Task: estimate the DFT (r2SCAN) result for GaZn2Sr2LiN4 [C2/m].
Answer: calculated bandgap 1.2 eV

Q: What does DFT (r2SCAN) give for PtGeTe [P213]?
A: The enthalpy of formation is -0.5 eV atom⁻¹.

Task: estimate the hybrid DFT (HSE06) result for Zn2SiO4-IV.
Answer: volume per atom 12 A^3/atom
In experiments on Zn2SiO4 (R-3), the volume is 12.46 Å³/atom (diffraction).

Task: estimate the DFT (r2SCAN) result for W3B2C2 [P63/mmc].
Answer: crystallographic density D_x 14.12 g/cc, energy above the convex hull of competing phases 9 meV/atom, cohesive energy per atom 7.62 eV atom⁻¹ and DOS at the Fermi level 0.10 per eV per atom

Task: estimate the DFT-PBEsol result for IrZr [Pnma].
Answer: enthalpy of formation -0.8 eV atom⁻¹

Task: estimate the DFT (r2SCAN) result for Ta8TiGd7O32 [C2].
Answer: shear modulus 70 GPa and tensile modulus 180 GPa

Task: estimate the DFT (r2SCAN) result for Al3TcZr2 [P63/mmc].
Answer: K_0 143 GPa

Task: estimate the DFT (r2SCAN) result for Nb7GaNa26O32 [P1] (element: Na).
Answer: binding energy of the most weakly bound Na atom 1.32 eV, extraction voltage of the most weakly bound Na atom 1.32 V, volume occupied by the most loosely bound sodium atom 13.4 Å3 and net magnetic moment of the cell with one Na atom removed relative to the pristine cell 1 Bohr magnetons